Computed values

At the r2SCAN meta-GGA level, Pd5Ag2As [I4/mmm] (-1.5% biaxial strain in the (110) plane) shows a computed band gap of 0.0 eV.
According to r2SCAN meta-GGA, ReCo3 intermetallic [P63/mmc] (constrained to the ReIr3 lattice) has a computed band gap of 0.0 eV.
At the HSE06 hybrid DFT level, Cu2GeS3 [Imm2] (ε_biax = +0.5% in the (001) plane) (remark: doubtful) shows a computed band gap of 0.7 eV. As measured, unstrained Cu2GeS3 (Cc) has a band gap of 1.59 eV (exciton photoluminescence).
At the HSE06+D3(BJ) level, Ga2SeS [P21/m] shows a computed band gap of 2.2 eV.
According to PBEsol0, PbTe (lead telluride) [P63/mmc] (under uniaxial strain of +1% in the [0001] direction) has a computed band gap of 1.0 eV. Experiment gives unstrained PbTe (phase not stated) a band gap of 0.3 eV (thermal gap from high-temperature conductivity, approximate, intrinsic conductivity slope).
At the PBEsol+DMFT level, Sc3RuIr2Ga3 intermetallic [P-62m] shows a computed band gap of 0.0 eV.
According to r2SCAN meta-GGA, CmPt2 [Fd-3m] has a computed band gap of 0.0 eV.
According to HSE06 hybrid DFT, Ti2Cu3 intermetallic [P4/nmm] (ε_biax = +1.2% in the (001) plane) has a computed band gap of 0.0 eV.
According to HISS+SOC, HfSnPt2S8 [P2/m] (-1% biaxial strain in the (001) plane) has a computed band gap of 1.0 eV.
According to GW (G0W0 from r2SCAN), BeHg3S4 (beryllium mercury sulfide) [P-43m] has a computed band gap of 1.2 eV.
At the r2SCAN meta-GGA level, 4Hc-TaSe2 [P63mc] (-0.5% biaxial strain in the (0001) plane) shows a computed band gap of 0.0 eV. Measurements on unstrained TaSe2 (2H, P63/mmc) find a band gap of 0 eV (a metal, no gap).
At the HSE06+D3(BJ) level, ZrSe3 (zirconium selenide) [Cmcm] (at 4 GPa) shows a computed band gap of 0.5 eV. In experiments on ZrSe3 (ZrSe3 type, P21/m) at ambient pressure, the optical gap is 1.2 eV (optical absorption).
According to PBEsol+DMFT, VMoB2 (vanadium molybdenum boride) [Pm] has a computed band gap of 0.0 eV.
According to v2-sregTM, MgCdPt3Si (magnesium cadmium platinum silicide) [R3m] has a computed band gap of 0.0 eV.
According to GGA-PBEsol, Ag5Cu3 intermetallic [I4mm] (under uniaxial strain of -2% in the [100] direction) has a computed band gap of 0.0 eV.
According to AM05, CMn2 [C2/m] (spins up-down-up-down) has a computed band gap of 0.0 eV.
At the HSE06+D3(BJ) level, C16H10HgN4O2 [P-1] (at 4 GPa) shows a computed band gap of 2.2 eV.
At the GW (G0W0 from PBE) level, CsYCl2Br2 [R3m] shows a computed band gap of 6.4 eV.
According to r2SCAN+D3(BJ)-ATM+SOC, C10H14O4Pt [P-1] (at 4 GPa) has a computed band gap of 2.3 eV.
At the HSE06 hybrid DFT level, Hf2S (hafnium sulfide) [P63/mmc] (under uniaxial strain of -1.6% in the [1-100] direction) shows a computed band gap of 0.0 eV.
According to Hartree-Fock, Pb3HgSe4 (lead mercury selenide) [P1] has a computed band gap of 5.6 eV.
At the GFN1-xTB (tight binding) level, 1T-NbS2 (+2.4% strain along [1-100], no Poisson relaxation) shows a computed band gap of 0.0 eV. In the lab, unstrained NbS2 (2H, P63/mmc) shows a band gap of 0 eV (a metal, no gap).
According to B3LYP, wurtzite InN (shear strain of +3.38% between the [1-100] and [11-20] directions) has a computed band gap of 0.9 eV. When unstrained InN (wurtzite, P63mc) is measured, the band gap is 0.69 eV (298 K).
At the r2SCAN meta-GGA level, Pt2Ag3 intermetallic [R-3m] shows a computed band gap of 0.0 eV.
According to HSE06+D3(BJ), VMo3S7Se [Cm] has a computed band gap of 0.0 eV.
According to HSE06 hybrid DFT, Cu6MgGe (copper magnesium germanide) [Amm2] has a computed band gap of 0.0 eV.
According to HSE12s, a freestanding sheet of MgCl2 (magnesium chloride) (isotropic in-plane strain of +0.5%) has a computed band gap of 7.6 eV.
At the HSE06 hybrid DFT level, TlH2N [P21/m] shows a computed band gap of 1.4 eV.
According to HSE06 hybrid DFT, MnRh2Cd4 intermetallic [P4/mmm] (constrained to the MnRh2Ga4 lattice) has a computed band gap of 0.0 eV.
According to PBEsol+D3, Al3BAs3Sb [Amm2] has a computed band gap of 0.7 eV.
At the r2SCAN meta-GGA level, BaRh3Sn2 intermetallic [P6/mmm] shows a computed band gap of 0.0 eV.
At the GGA-PBEsol level, BaTa2As2O11 [R-3m] (+3% shear strain between [1-100] and [11-20]) shows a computed band gap of 2.7 eV.